Computed values

We ran LDA on PbS3Ti (R3m, No. 160) (+1% uniaxial deformation along [11-20]) and found that its V/N is 20.5 Å^3/atom. When β-lead dioxide (P4_2/mnm, No. 136) is calculated with rSCAN, the calculated energy gap is 0.00 eV. When it is measured, the optical gap is 1.7 eV (β). When a 2D sheet of bismuth sulfide is calculated with LDA, the ionization potential is 6.50 eV. When ClCu2N (P3m1, No. 156) is calculated with PET-OMat-S (machine-learned potential), the elastic constant C44 is 12.37 GPa, the ν_VRH is 0.342, the longitudinal wave speed c_L in a polycrystal is 4.211 km/s, the speed of sound (shear waves, polycrystal) is 2.063 km/s and the Debye temperature (elastic) is 280.6 K. When post-perovskite CoF3Na is calculated with PBE+U, the net magnetic moment μ is 0.60 μB/atom. We ran PBE on InGaCuO4 (R3m) and found that its V/N is 12.1 Å^3/atom. When Mg4GeSiO8 (P3m1) is calculated with SevenNet-0 (machine-learned potential) (remark: without LO-TO splitting), the highest phonon wavenumber at q = 0 (without LO–TO splitting) is 922 1/cm. We ran GFN1-xTB (tight binding) on Ge3Si (P3m1, No. 156) ((0001) plane strained biaxially by -3%) and found that its energy relative to the unstrained structure is 22.09 meV per atom and its average in-plane stress (σ_xx + σ_yy)/2 (tensile > 0) is -5.217 GPa. When AlCu2GaO4 (C2/m, No. 12) is calculated with GW (G0W0@PBEsol), the calculated energy gap is 2.36 eV. When CuAl0.5Ga0.5O2 (alloy, R-3m) is measured, the band gap is 2.84 eV (optical absorption). When a 2D sheet of HfNbS4 (strained +1% along both in-plane axes) is calculated with PBEsol, the E_vac − E_F is 5.54 eV. We ran PBEsol on GeSi4 (R3m, No. 160) ((10-10) plane strained biaxially by -1%) and found that its calculated energy gap is 0.31 eV. Experiment gives Si0.8Ge0.2 (alloy, amorphous) an optical gap of 1.62 eV (film, hydrogenated (a-Si1-xGex:H), glow discharge). We ran PBE on SnGeO4 (Cmmm) (-2% biaxial strain in the (001) plane) (remark: without LO-TO splitting) and found that its highest phonon wavenumber at q = 0 (without LO–TO splitting) is 780 1/cm. When Cd2AsCl (R-3m) is calculated with MACE-MPA-0 (machine-learned potential), the elastic constant C11 is 52.37 GPa, the elastic constant C12 is 40.14 GPa, the elastic constant C13 is 26.64 GPa, the elastic constant C33 is 65.98 GPa and the elastic constant C44 is -0.28 GPa. When A15 tantalum is calculated with PBE, the density ρ is 16.05 g/cm³, the nearest-neighbor distance averaged over all atoms is 2.734 Å, the a is 5.311 Å and the shortest interatomic distance involving Ta is 2.656 Å. Measurements on Ta (Pm-3n) find a = 5.281 Å (A15 (beta-W type), 85 K, powder X-ray diffraction). Measurements on Ta (cubic, Im-3m) find a density of 16.6 g/cm³. We ran PBE on Ca2CuO4Sb (P4/mmm, No. 123) and found that its electronic density of states near the Fermi level (within about 0.2 eV) is 0.221 states/eV per atom. We ran SevenNet-0 (machine-learned potential) on CoFeMnPd (Pmmm, No. 47) (remark: doubtful: it relaxed to a cell whose proportions differ from the given one's by over 8%) and found that its bulk modulus is 191 GPa.